Simulation summary

Ga6As3PSb2 (space group No. 1) (+1.5% equibiaxial strain in (001)) was studied in PBEsol, where its volume equals 24.6 Å³/atom.
Cu2HgSnSe4 (space group I-4) (+2% biaxial strain in the (001) plane) was studied in PBEsol+D3(BJ), where its volume equals 24.5 Å³/atom. When unstrained Cu2HgSnSe4 (I-42m) is measured, the volume is 24.25 Å³/atom (diffraction).
MnFe6Pt (space group No. 123) was studied in PBEsol (remark: doubtful), where its volume equals 11.2 Å³/atom.
Within LDA, Hf3SnO8 (space group No. 115) is found to have a volume of 10.7 Å³/atom.
GaAl5P6 (space group No. 6) was studied in PET-MAD-S 1.6+D3(BJ) (machine-learned potential), where its volume equals 20.2 Å³/atom.
Within MACE-MPA-0 (machine-learned potential), SrPd2Ga2 (space group No. 139) is found to have a volume of 20.9 Å³/atom.
Within PET-OMat-S (machine-learned potential), IrCu (space group No. 166) is found to have a volume of 13.4 Å³/atom.
Zr4WC5 (space group R-3m) (-1% biaxial strain in the (0001) plane) was studied in r2SCAN, where its volume equals 12.3 Å³/atom.
Within PET-MAD-S 1.6 (machine-learned potential), PbCaSb4O12 (space group No. 162) (+1% uniaxial strain parallel to [1-100]) is found to have a volume of 14.2 Å³/atom.
In6AlPAs6 (space group No. 8) (+2% equibiaxial strain in (010)) was studied in SevenNet-0+D3(BJ) (machine-learned potential), where its volume equals 27.6 Å³/atom.
rutile-type rhenium(IV) oxide was studied in PET-OMat-S (machine-learned potential), where its volume equals 11.0 Å³/atom. In experiments on ReO2 (Pbcn), the volume is 10.41 Å³/atom (diffraction).
Li2TaNbO6 (space group R-3) (-3.6% uniaxial strain along [0001]) was studied in SevenNet-0 (machine-learned potential), where its volume equals 10.9 Å³/atom.